Simulation summary

tetragonal Ti6Nb2Pd3Pt (#107); DFT (r2SCAN); density: 8.476 g/cm³; mean distance to the nearest neighbour: 2.722 Å; lattice constant a: 4.566 Å; lattice constant c: 18.55 Å; mean distance from Pd to its 14 nearest neighbours: 2.934 Å; mean distance from Pt to its 14 nearest neighbours: 2.928 Å
monoclinic Al4PN2Sb (#6); DFT (r2SCAN); volume: 16 Å³ per atom
cubic antiperovskite Ni3CuN; PET-OMat-S (machine-learned potential); lowest optical phonon at the zone centre (negative if imaginary): 148.6 cm⁻¹
orthorhombic niobium diboride (#59); r²SCAN+SOC; formation energy: -0.3 eV per atom; vs expt.: NbB2 (P6/mmm): formation enthalpy -60 kcal/mol (298 K)
pyrochlore scandium disilicate, (111) in-plane biaxial strain of -3%, no out-of-plane cell relaxation; hybrid DFT (HSE06); computed band gap: 5.8 eV
rhombohedral Mg2Zn2Se3Te (#160); M06-SX; computed smallest direct gap: 1.909 eV
PbF4 (I4/mmm), +1% biaxial strain in the (001) plane; PET-OMat-S+D3(BJ) (machine-learned potential); volume: 16 Å³ per atom; vs expt.: unstrained PbF4 (I4/mmm): volume 14.48 Å³/atom (diffraction)
orthorhombic In4NAs3 (#38), -0.75% isotropic strain within the (001) plane; DFT (r2SCAN) (remark: without LO-TO splitting); highest zone-center phonon: 439 cm⁻¹